We ran r²SCAN on orthorhombic Na2SiS3 [Cmc21] and found that its volume is 23.8 Å³ per atom.

We ran PBEsol on hexagonal AlNb2N [P63/mmc] and found that its volume is 13.7 Å³ per atom.

When orthorhombic Cu3Sr2O5 [Cmmm] (uniaxial strain ε = -0.8% along [100]) is calculated with PBEsol, the volume is 12.9 Å³ per atom.

We ran HSE06 on Pd3In2 [P-3m1] and found that its volume is 19.1 Å³ per atom.

When rhombohedral GaTlF6 [R-3] is calculated with r²SCAN, the volume is 13.3 Å³ per atom.

We ran r²SCAN on rhombohedral OsRbBr6 [R-3m] (under an applied pressure of 1 GPa) and found that its volume is 34.1 Å³ per atom.

When orthorhombic Co5Ge3 [Cmmm] is calculated with PET-OMat-S (machine-learned potential), the volume is 11.7 Å³ per atom.

When trigonal In8P3Sb5 [P3m1] is calculated with PET-OMAD-S (machine-learned potential), the volume is 30.9 Å³ per atom.

When monoclinic Ta5S8 [C2/m] (under an applied pressure of 4.5 GPa) is calculated with r2SCAN+D3(BJ), the volume is 17.0 Å³ per atom.

When cubic OsLaRa2O6 [Fm-3m] (biaxial ε∥ = +3%, (001) plane) is calculated with r²SCAN, the volume is 17.1 Å³ per atom.

We ran HSE06 on monoclinic Al2Ge2O7 [C2/m] (under an applied pressure of 9 GPa) and found that its volume is 10.2 Å³ per atom. In the lab, Al2Ge2O7 (C2/c) at ambient pressure shows a volume of 11.39 Å³/atom (diffraction).

We ran r²SCAN on cubic AlRhRuTi [F-43m] and found that its volume is 13.9 Å³ per atom.

We ran r2SCAN-L on A15 Cr3Pt [Pm-3n] (+2.25% biaxial strain in the (111) plane) and found that its volume is 12.7 Å³ per atom. When unstrained Cr3Pt (Pm-3n) is measured, the volume is 13.08 Å³/atom (diffraction).

We ran PBEsol on monoclinic Sc3SbTe2 [C2/m] (C2/m site ordering) and found that its volume is 24.6 Å³ per atom.

We ran PET-OMAD-S (machine-learned potential) on rhombohedral Ga2In2AsSb3 [R-3m] (uniaxial strain ε = -2.25% along [0001]) and found that its volume is 23.9 Å³ per atom.

When tetragonal CdCuAgSiTe4 [I-4] is calculated with HSE06, the volume is 29.9 Å³ per atom.